When SnTi2 (P63/mmc) is measured, the volume is 17.81 Å³/atom (diffraction).
Q: What does DFT (PBEsol) give for SnTi2 (space group P63/mmc, #194)?
A: The volume is 17.7 A^3/atom.

Q: What does r2SCAN meta-GGA give for In5LaLi (space group P4/mmm, #123)?
A: The volume is 25.5 A^3/atom.

Task: estimate the DFT (PBEsol) result for Cr2V3W6 (space group C2/m, #12).
Answer: volume 14.2 A^3/atom

Q: What does DFT (PBEsol) give for Ge2Hf2Ta (space group P4/mbm, #127)?
A: The volume is 17.6 A^3/atom.

Q: What does HSE06 hybrid DFT give for Ag2HfV2 (space group Cmcm, #63)?
A: The volume is 17.0 A^3/atom.

Task: estimate the PET-OMat-S (machine-learned potential) result for Au2NiSn4 (space group C2/m, #12).
Answer: volume 22.5 A^3/atom

Experimentally, O3Y2 (Ia-3) has a volume of 14.87 Å³/atom (diffraction).
Q: What does r2SCAN meta-GGA give for A-type O3Y2 (space group P-3m1, #164)?
A: The volume is 13.5 A^3/atom.

Task: estimate the r2SCAN meta-GGA result for AgCu2PS4 (space group Pmn21, #31).
Answer: volume 18.4 A^3/atom

Q: What does DFT (PBEsol) give for BiPt16Sb (space group C2/m, #12)?
A: The volume is 15.8 A^3/atom.

Q: What does DFT (PBEsol) give for V3SiGe5 (space group C2)?
A: The volume is 14.0 A^3/atom.

Q: What does r2SCAN meta-GGA give for CrFePd6 (space group P4/mmm, #123)?
A: The volume is 14.6 A^3/atom.

Q: What does r2SCAN+rVV10 give for NbPtTaTe6 (space group Cm, #8)?
A: The volume is 27.4 A^3/atom.